1. isoferroplatinum (Pt3Fe): PW91 (remark: not the ground state) mean density of states in a window of roughly ±0.2 eV centred on EF 1.080 states/eV per atom, Fermi velocity averaged over the Fermi surface 3.033 10⁵ m/s, spin polarization around the Fermi energy -38.01 %, maximum local spin moment 3.270 μ_B; vs expt.: ordered moment = 3.3 μB (for Fe, neutron diffraction)
2. TaNbS3Se (P3m1), -0.8% biaxial strain in the (0001) plane: optB88-vdW mean density of states in a window of roughly ±0.2 eV centred on EF 0.839 states/eV per atom
3. Ca2AuInO4 (P4/mmm): RPBE mean density of states in a window of roughly ±0.2 eV centred on EF 0.144 states/eV per atom
4. Ge2Ga2Te5 (P-3m1), +1.6% biaxial (0001) strain at constant perpendicular cell length: LDA (remark: doubtful) mean density of states in a window of roughly ±0.2 eV centred on EF 0.382 states/eV per atom
5. Cr3Si (Pm-3n): PBE mean density of states in a window of roughly ±0.2 eV centred on EF 0.688 states/eV per atom
6. BaCaTa2O6 (I-42m): PBE mean density of states in a window of roughly ±0.2 eV centred on EF 0.251 states/eV per atom
7. MoSiC2 (P3m1), +1.6% (0001) biaxial strain: PBEsol mean density of states in a window of roughly ±0.2 eV centred on EF 0.304 states/eV per atom, Fermi velocity averaged over the Fermi surface 3.405 10⁵ m/s
8. TiCrAlC (P63mc): r²SCAN mean density of states in a window of roughly ±0.2 eV centred on EF 0.569 states/eV per atom
9. cubic perovskite SrNbO3 (Pm-3m), -0.75% biaxial strain in the (110) plane: PBE mean density of states in a window of roughly ±0.2 eV centred on EF 0.245 states/eV per atom, strain energy Es 1.505 meV/atom, mean in-plane stress σ∥ (positive = tensile) -2.227 GPa
10. WSnS4, sheet: PBE mean density of states in a window of roughly ±0.2 eV centred on EF 0.327 states/eV per atom
11. Ga2AlNAs2 (Cm): PBEsol mean density of states in a window of roughly ±0.2 eV centred on EF 0.035 states/eV per atom
12. Pd (Fm-3m): WC mean density of states in a window of roughly ±0.2 eV centred on EF 2.106 states/eV per atom, Fermi velocity averaged over the Fermi surface 2.992 10⁵ m/s
13. ordered W0.5Mo0.5N (P63/mmc), +1.6% (0001) biaxial strain: rSCAN mean density of states in a window of roughly ±0.2 eV centred on EF 0.352 states/eV per atom
14. Li6NBi (P-6m2), same cell size and shape as Li6NSb: WC mean density of states in a window of roughly ±0.2 eV centred on EF 0.054 states/eV per atom
15. Ir4ZnAlB4 (C2/m): PBEsol mean density of states in a window of roughly ±0.2 eV centred on EF 0.212 states/eV per atom
16. BaZrAu4Al4 (P4mm), external pressure of 4 GPa: optB88-vdW mean density of states in a window of roughly ±0.2 eV centred on EF 0.512 states/eV per atom
17. Mn2Fe3 (Fmmm): optB88-vdW mean density of states in a window of roughly ±0.2 eV centred on EF 1.285 states/eV per atom, spin polarization around the Fermi energy 46.42 %, maximum local spin moment 2.053 μ_B
18. TaSe2 (tantalum diselenide), sheet, under an in-plane biaxial strain of +2.4%: PBE mean density of states in a window of roughly ±0.2 eV centred on EF 0.841 states/eV per atom, strain energy Es 15.53 meV/atom, average in-plane stress (tensile positive) 2.876 N/m
19. Ag5CuGe2 (Pm): LAK (remark: doubtful: the k-mesh, or the interpolation on it, may be too coarse) mean density of states in a window of roughly ±0.2 eV centred on EF 0.254 states/eV per atom
20. Nb4TiN5 (I4/mmm), +0.5% (100) biaxial strain: PBE mean density of states in a window of roughly ±0.2 eV centred on EF 0.464 states/eV per atom, strain energy Es 0.878 meV/atom, mean in-plane stress σ∥ (positive = tensile) 2.428 GPa
21. AgP3 (Pm-3m): PBEsol (remark: doubtful) mean density of states in a window of roughly ±0.2 eV centred on EF 0.503 states/eV per atom, Fermi velocity averaged over the Fermi surface 7.388 10⁵ m/s
22. Re2SSe3 (Cm): PBE mean density of states in a window of roughly ±0.2 eV centred on EF 0.377 states/eV per atom
23. Ga2AsBi (P-4m2), external pressure of 1 GPa: r²SCAN mean density of states in a window of roughly ±0.2 eV centred on EF 0.370 states/eV per atom, Fermi velocity averaged over the Fermi surface 10.52 10⁵ m/s
24. IrCu (P-6m2): PBEsol mean density of states in a window of roughly ±0.2 eV centred on EF 1.190 states/eV per atom, Fermi velocity averaged over the Fermi surface 3.002 10⁵ m/s
25. ordered FeS0.5Te0.5, sheet, in-plane uniaxial ε = +4.8%, ⊥ shortest lattice translation: BLYP mean density of states in a window of roughly ±0.2 eV centred on EF 0.642 states/eV per atom
26. IrAgCuIn (Pmmm), -1.5% (001) biaxial strain: vdW-DF-C09 mean density of states in a window of roughly ±0.2 eV centred on EF 0.263 states/eV per atom, Fermi velocity averaged over the Fermi surface 7.002 10⁵ m/s, strain energy Es 5.678 meV/atom, mean in-plane stress σ∥ (positive = tensile) -4.209 GPa
27. ordered Si2.5Ge0.5C2 (I-4m2), uniaxial strain ε = +0.5% along [001]: LDA mean density of states in a window of roughly ±0.2 eV centred on EF 0.137 states/eV per atom
28. WHfS4 (I-4): PBEsol mean density of states in a window of roughly ±0.2 eV centred on EF 0.880 states/eV per atom
29. FeCo4 (I4/mmm), uniaxial [100] strain of +2%, laterally clamped: LDA mean density of states in a window of roughly ±0.2 eV centred on EF 1.077 states/eV per atom, spin polarization around the Fermi energy -51.18 %, maximum local spin moment 2.481 μ_B
30. NbIr (Pmma): PBE mean density of states in a window of roughly ±0.2 eV centred on EF 0.986 states/eV per atom
31. Ba2VNbO6 (P4/mmm), uniaxial [001] strain of +1.5%, laterally clamped: PBEsol (remark: doubtful: the differences between the cells may be largely numerical noise or rounding) mean density of states in a window of roughly ±0.2 eV centred on EF 0.285 states/eV per atom
32. Ru9Rh (P-6m2): PBEsol mean density of states in a window of roughly ±0.2 eV centred on EF 0.829 states/eV per atom